First-principles data

We ran DFT-LDA on an atomically thin sheet of Ge2MnS4 and found that its E_f is -0.43 eV/atom.

We ran PBE+D3(BJ) on W2S3Se (space group Pmn21, no. 31) and found that its E_f is -0.85 eV/atom.

When TaSbSe5 (space group I4mm, no. 107) is calculated with DFT (PBEsol), the E_f is 0.10 eV/atom.

When Zr4Cu4HgGe (space group Cmmm, no. 65) is calculated with DFT (PBE) (remark: doubtful: it includes the strain energy of another functional's geometry), the E_f is -0.28 eV/atom.

We ran PET-OMat-S (machine-learned potential) on platinum monosilicide (PtSi) (space group P213, no. 198) and found that its E_f is -0.44 eV/atom. In experiments on PtSi (Pnma), the formation enthalpy is -120 kJ/mol (298.15 K).

When SnSSe (space group P-3m1, no. 164) is calculated with PBE+D3(BJ), the E_f is -0.21 eV/atom.

We ran WC on CdZnSc4O8 (space group F-43m) and found that its E_f is -2.94 eV/atom.

We ran r2SCAN meta-GGA on MgCd3S4 (space group Pm) and found that its E_f is -1.01 eV/atom.

We ran PBE+D3(BJ) on AgInNCl (space group R3m, no. 160) and found that its E_f is -0.03 eV/atom.

We ran DFT (PBEsol) on a sheet of Sn2SiTe4Se2 and found that its E_f is -0.10 eV/atom.

When VWS4 (space group P-6m2, no. 187) is calculated with DFT-LDA (remark: doubtful: it includes the strain energy of another functional's geometry), the E_f is -1.05 eV/atom.

We ran SCAN on Sr4Nb2O9 (space group P-3m1, no. 164) (remark: doubtful: it includes the strain energy of another functional's geometry) and found that its E_f is -3.20 eV/atom.

We ran PBE+D4 on strontium monoxide (SrO) (space group P63/mmc, no. 194) (starting from the wurtzite structure) and found that its E_f is -2.73 eV/atom. Experiment gives SrO (Fm-3m) a formation enthalpy of -589.1 kJ/mol (298 K).

We ran DFT (PBEsol) on AgCu2Sn (space group F-43m, no. 216) and found that its E_f is 0.11 eV/atom.

We ran PBE+D3(BJ) on CuGaAsCl (space group I212121, no. 24) and found that its E_f is -0.23 eV/atom.

When ScCuH2F2 (space group R3m) is calculated with DFT-LDA (remark: doubtful: it includes the strain energy of another functional's geometry), the E_f is -1.53 eV/atom.

We ran r2SCAN meta-GGA on Pb2CGe (space group P3m1) (remark: doubtful: it includes the strain energy of another functional's geometry) and found that its E_f is 1.00 eV/atom.

When Mg2CdPb (space group F-43m) is calculated with PBE+D3(BJ), the E_f is 0.04 eV/atom.

We ran DFT (PBE) on NdNiIn4 (space group Cmcm) and found that its E_f is -0.37 eV/atom.

When AgAlPt3O8 (space group R3m, no. 160) is calculated with DFT (PBE) (remark: doubtful: it includes the strain energy of another functional's geometry), the E_f is -0.74 eV/atom.

We ran DFT (PBE) on Pb2ZnS3 (space group I4/mmm, no. 139) and found that its E_f is -0.47 eV/atom.

When ScInN2 (space group P3m1, no. 156) is calculated with PET-MAD-S 1.6 (machine-learned potential), the E_f is -1.02 eV/atom.

When CaAsTe3 (space group R-3, no. 148) is calculated with DFT-LDA (remark: doubtful: it includes the strain energy of another functional's geometry), the E_f is -0.53 eV/atom.

We ran PET-OMAD-S (machine-learned potential) on YScGaN3 (space group P3m1) and found that its E_f is -1.31 eV/atom.